{"formula": "TaPO5", "sg": "P4/nmm", "case": "on the lattice of TaSbO5", "xc": "r²SCAN", "static dielectric constant ε0": 24.7}
{"formula": "LiVO2", "sg": "P63/mmc", "case": "on the lattice of LiNbO2", "xc": "r²SCAN", "calculated energy band gap [eV]": 0.35}
{"formula": "ordered W₀.₅Mo₀.₅Rh", "sg": "I4/mmm", "xc": "LDA", "volume per atom [Å³/atom]": 14.1}
{"formula": "SrLa2Se2F4", "sg": "I4/mmm", "case": "on the lattice of SrLa2S2F4", "xc": "HSE06", "calculated energy band gap [eV]": 2.10}
{"formula": "CuPS₃", "sg": "P4₂/mnm", "case": "+3.6% uniaxial strain along [001]", "xc": "r2SCAN+D4", "strain energy per atom [meV atom⁻¹]": 5.154, "axial stress under uniaxial loading (tensile positive) [GPa]": 2.343}
{"formula": "TiAl3-type Pt₃V", "case": "+3% biaxial strain in the (100) plane", "xc": "PBEsol", "remark": "without LO-TO splitting", "top zone-centre optical mode [cm^-1]": 180}
{"formula": "CsAlF4", "sg": "P4/mmm", "xc": "PBEsol", "static dielectric constant ε0": 7.3}
{"formula": "MnEuSbF", "sg": "Pmmn", "case": "at 4.5 GPa", "xc": "HSE06", "calculated energy band gap [eV]": 1.10}
{"formula": "Pd3MgCu2", "sg": "P-3m1", "xc": "r²SCAN", "DOS near EF (about ±0.2 eV) [states/eV per atom]": 0.374, "isotropically averaged Drude plasma energy [eV]": 6.662, "ħω_p,ab [eV]": 6.794, "c-axis Drude plasma frequency [eV]": 6.390, "ρ × λ (directional average) [10⁻¹⁶ Ω m²]": 9.242, "product of resistivity and electron mean free path in the ab plane [10⁻¹⁶ Ω m²]": 8.460}
{"formula": "theta-Al2Cu", "sg": "I4/mcm", "experiment": "volume = 14.96 Å³/atom (diffraction)", "xc": "EAM (force field)", "volume per atom [Å³/atom]": 14.7}
{"formula": "TiGeO₄", "sg": "I4̄m2", "case": "1 + 1 superlattice", "xc": "r²SCAN", "ρ [g/cm³]": 4.627, "⟨dNN⟩ [Å]": 1.897, "length of lattice vector a [Å]": 3.709, "c-axis lattice parameter [Å]": 9.628, "mean bond length at the Ti site for 6-fold coordination [Å]": 1.954, "mean bond length at the Ge site for 6-fold coordination [Å]": 1.894}
{"formula": "hafnium niobium aluminum carbide (Hf₂NbAlC₄)", "sg": "Pmmm", "xc": "r²SCAN", "ρ [g/cm³]": 9.389, "⟨dNN⟩ [Å]": 2.244, "length of lattice vector a [Å]": 3.216, "b [Å]": 4.488, "c-axis lattice parameter [Å]": 6.431, "mean bond length between the Nb site and its 6 nearest neighbours [Å]": 2.249}